Calculated properties

Compound & Symmetry & Functional & Remark & Speed of sound (shear waves, polycrystal) [km/s] & Elastic Debye temperature θ$_{D}$ [K] & measured \\
\hline
ordered AlP$_{0.8}$As$_{0.2}$ & No. 160 & DFT (PBEsol) & - & 4.095 & 492.7 & - \\
CrNiSe$_{2}$ & No. 162 & DFT (PBEsol) & not the ground state & 2.002 & 267.7 & - \\
Y$_{3}$InO$_{6}$ & No. 146 & HSEsol & - & 3.403 & 474.0 & - \\
Zn4Se2STe & Pm & DFT (PBEsol) & - & 2.295 & 269.2 & - \\
ordered Na$_{0.25}$Li$_{0.75}$Br & No. 221 & DFT (PBEsol) & - & 2.181 & 258.7 & - \\
Mg$_{2}$La$_{4}$TlGaN$_{2}$ & No. 139 & HSE06 hybrid DFT & - & 2.752 & 317.7 & - \\
ordered NaCaAs$_{0.25}$P$_{0.75}$ & No. 215 & PET-OMAD-S (machine-learned potential) & - & 3.034 & 340.8 & - \\
BaSr$_{2}$Ca$_{2}$Mg & No. 119 & MACE-MPA-0 (machine-learned potential) & - & 1.747 & 161.6 & - \\
ordered AlP$_{0.25}$As$_{0.5}$Sb$_{0.25}$ & No. 121 & DFT (PBEsol) & - & 3.234 & 373.5 & - \\
LaGaTe$_{2}$ & No. 26 & HISS & - & 2.305 & 246.4 & - \\
Ti$_{3}$AlN$_{4}$ & No. 221 & PET-OMAD-S (machine-learned potential) & - & 5.915 & 933.0 & - \\
ordered Mg$_{0.5}$Cd$_{0.5}$O & No. 59 & DFT (PBEsol) & - & 3.400 & 503.7 & - \\
MgSiO$_{3}$ & No. 72 & DFT (PBEsol) & - & 3.699 & 514.7 & MgSiO3 (Pbca): Debye temperature = 732 K (single crystal, from elastic constants, mean sound speed from measured single-crystal elastic constants); MgSiO3 (perovskite, Pnma): transverse speed of sound = 6.58 km/s (298 K) \\
Mg4S2SeTe & Amm2 & DFT (PBEsol) & - & 2.265 & 256.6 & - \\
ordered Mg$_{2}$Sn$_{0.5}$Ge$_{0.5}$ & No. 123 & DFT (PBEsol) & - & 3.126 & 359.7 & - \\
Ti$_{2}$CrMo$_{3}$ & No. 166 & MACE-MPA-0 (machine-learned potential) & - & 2.890 & 384.7 & - \\